First-principles data

| compound | symmetry | system | functional | remark | result | measured |
|---|---|---|---|---|---|---|
| GaSb | I-4m2 | (100) surface, 16.4 Å film | LDA | - | E_vac − E_F 4.41 eV | GaSb (F-43m): work function = 4 eV (single crystal, (100) face, p-type) |
| Bi2Sb2SeTe5 | C2/m | 2D sheet, layer count 2 | HSE06@PBE | - | theoretical E_g 0.77 eV | - |
| Ga4Al4As3Sb5 | P1 | Te substituting for Sb (site 5 of 5), 1 in 10 | PBEsol | doubtful: it includes the strain energy of another functional's geometry | substitutional energy -0.02 eV | - |
| corundum-type In2O3 | R-3c | - | HSE06@PBE | - | theoretical min. direct gap 2.918 eV | In2O3 (bixbyite, Ia-3): band gap = 2.93 eV |
| RbNaF2 | P4/mmm | (110) surface, 10.6 Å film | PET-MAD-S 1.6 (machine-learned potential) | - | specific surface energy 0.01 J/m2 | - |
| BiTaO4(110) slab | I41/amd | 10.5 Å thick film | PBEsol | - | specific surface energy 0.61 J/m2 | - |
| Mg4Sn3SiN8 | P3m1 | - | PBEsol | - | maximum zone-centre phonon frequency ω_max of the modelled cell 931.3 cm⁻¹; alloy formation enthalpy from the P3m1 parent compounds MgSiN2 and MgSnN2 -5.787 meV/atom | - |
| nitratine (NaNO3) | R-3c | neutral N vacancy, 30-atom cell, from the pure elements | RPBE | doubtful: it includes the strain energy of another functional's geometry | defect formation enthalpy ΔH_f 2.52 eV | - |
| MgY2 | R32 | neutral magnesium on the yttrium site (next to 6 Mg and 6 Y), 24-atom cell, Y-rich growth conditions | LDA | doubtful: it includes the strain energy of another functional's geometry | defect formation enthalpy ΔH_f 0.14 eV | - |
| TiBrCl(101) slab | P4/nmm | 10.8 Å thick film | LDA | - | E_vac − E_VBM 4.32 eV | - |
| GeSnSi2O8 | P2/m | - | PBEsol | - | cell volume per atom 9.3 Å³/atom | - |
| Si | C2/m | (001) surface, 20.4 Å film, hydrogen-capped | HSE06@PBE | - | theoretical E_g 1.17 eV | bulk Si (Fd-3m): band gap = 1.11 eV (indirect) |
| NaLiSiH6 | F-43m | - | r²SCAN | - | cell length a 6.976 Å | - |
| InGa2Al2N5 | Cm | - | SevenNet-0 (machine-learned potential) | - | VRH shear modulus G 87.30 GPa; Hill-averaged Young's modulus 224.3 GPa; ν_VRH 0.285; Vickers hardness (empirical model) 13.18 GPa | - |
| HfSnSe4 | C2/m | 2D sheet, 1-layer-thick film | optB86b-vdW | doubtful: it includes the strain energy of another functional's geometry | formation enthalpy -0.72 eV per atom | - |
| Ti5ZrN6 | P-3m1 | - | rSCAN | - | electronic DOS in a window of about ±0.4 eV centered on the Fermi energy 0.382 states/eV per atom | - |
| zinc-blende InP | F-43m | (110) surface, 4.2 Å film | HSE06@PBE | - | electron affinity (EA) 3.37 eV | electron affinity = 4.38 eV (single crystal, (110) face, photoelectric threshold minus gap) |
| 2H-SnS2 | P-3m1 | 2D sheet, 1-layer-thick film | PBE+D3(BJ) | - | formation enthalpy -0.45 eV per atom | - |
| AlScGaN3(110) slab | I4mm | 4.3 Å thick film | PET-MAD-S 1.6 (machine-learned potential) | - | specific surface energy 1.19 J/m2 | - |
| Rh3AgCu4 | P3m1 | - | PBEsol | doubtful | maximum atom-resolved spin moment 0.208 μB | - |
| V3CN2 | P-3m1 | (10-10) surface, 5.1 Å film | LDA | - | E_vac − E_F 4.74 eV | - |
| Ba3Sr3Pb2O2 | P-4m2 | - | SevenNet-l3i5 (machine-learned potential) | - | bulk modulus K 35 GPa | - |
| GeSiC | C2/m | gallium-for-silicon substitution, 8.33% Ga-doped | PBE | - | electronic DOS in a window of about ±0.4 eV centered on the Fermi energy 0.094 states/eV per atom | - |
| Ga2TeSe | R3m | - | rSCAN | - | theoretical min. direct gap 0.881 eV | GaTe0.5Se0.5 (alloy, monoclinic, C2/m): band gap = 1.8 eV (nanostructure, photoluminescence) |
| In3GaAl2P6 | P3m1 | Sn substituting for P (site 4 of 6), 16.7% Sn | PBE | - | theoretical highest occupied to lowest unoccupied eigenvalue gap 0.000 eV | - |
| LiCrS2 | C2/m | lead-for-chromium substitution, on 1 of 8 sublattice sites | PBEsol | doubtful: the moment doesn't fit the electron count, so bands are partly filled on this k-mesh | total spin magnetic moment of the cell 2.886 μB; maximum atom-resolved spin moment 2.712 μB | - |
| PbSnSeTe(11-20) slab | R3m | 4.4 Å thick film | PBE | - | electron affinity (EA) 3.50 eV | - |
| Cs2SnBr2I4 | Imm2 | - | HSEsol | - | theoretical E_g 1.26 eV | Cs2SnBr2I4 (alloy, Fm-3m): band gap = 1.4 eV (film, from diffuse reflectance spectra) |
| TiO2-B | - | - | WC | - | theoretical E_g 2.72 eV | band gap = 3.0 eV (TiO2 (B), n-type) |
| Al3BN4 | P-42m | neutral hydrogen at an interstitial site, +2.4% biaxial strain in the (001) plane, 32-atom supercell | PBEsol | doubtful: the moment doesn't fit the electron count, so bands are partly filled on this k-mesh | total spin magnetic moment of the cell 0.785 μB; maximum atom-resolved spin moment 0.149 μB | - |
| Al5N2P2As | R3m | neutral copper at an interstitial site, 30 atoms per supercell, pure elements as reference | AM05 | doubtful: it includes the strain energy of another functional's geometry | defect formation enthalpy ΔH_f 1.21 eV | - |
| alpha-ThSi2 | - | neutral missing silicon atom, supercell of 30 atoms | r²SCAN | - | electronic DOS in a window of about ±0.4 eV centered on the Fermi energy 0.623 states/eV per atom | - |